Computed values

r2SCAN gives orthorhombic ZrTaMo₂Si₄ (#25) a volume of 16 Å3/atom. PBEsol gives rhombohedral ordered Sn₀.₂₅Si₀.₂₅Ge₀.₅ (#160) ((101̄0)-plane biaxial strain: +1%) a volume of 25 Å3/atom. PET-OMat-S (machine-learned potential) gives hexagonal GdCrGe₃ (#194) a volume of 19 Å3/atom. LDA gives MgHgF4 (Cmmm) (+0.8% biaxial strain in the (100) plane) a volume of 13 Å3/atom. PET-MAD-S 1.6 (machine-learned potential) gives trigonal GeSi₂ (#164) (+1.2% uniaxial strain parallel to [11̄00]) a volume of 21 Å3/atom. PBEsol predicts that trigonal SnO₂ (#154) has a volume of 16 Å3/atom. Experiment gives SnO2 (P42/mnm) a volume of 11.91 Å³/atom (diffraction). rigid-ion Morse (force field) gives orthorhombic BaCaZr₂O₆ (#44) a volume of 14 Å3/atom. PBE gives orthorhombic VPtNi (#44) a volume of 13 Å3/atom. PBEsol predicts that tetragonal TeMoO₆ (#123) (external pressure of 1.5 GPa) has a volume of 14 Å3/atom. PET-OMat-S (machine-learned potential) predicts that SrAsFeMnO6 (R3) has a volume of 12 Å3/atom. PET-OMat-S (machine-learned potential) gives TlBiS2 (R-3m) (+0.75% biaxial strain in the (0001) plane) a volume of 28 Å3/atom. In the lab, unstrained TlBiS2 (R-3m) shows a volume of 26.59 Å³/atom (295 K, diffraction). PET-MAD-S 1.6 (machine-learned potential) gives ZnIn2Se4 (Aem2) (-1.2% biaxial strain in the (001) plane) a volume of 27 Å3/atom. As measured, unstrained ZnIn2Se4 (I-4) has a volume of 26.60 Å³/atom (diffraction). MACE-MPA-0 (machine-learned potential) gives tetragonal PtCoNiSi₆ (#107) a volume of 14 Å3/atom. r²SCAN+rVV10 gives hexagonal TiReS₂Te₂ (#187) (external pressure of 1 GPa) a volume of 22 Å3/atom. AM05 predicts that alpha-GaPO₄ (external pressure of 16 GPa) has a volume of 10 Å3/atom. When GaPO4 (P3121) at ambient pressure is measured, the volume is 12.74 Å³/atom (293 K, diffraction). PBE predicts that tetragonal Ca₃H₂I₄ (#139) (external pressure of 6 GPa) has a volume of 31 Å3/atom.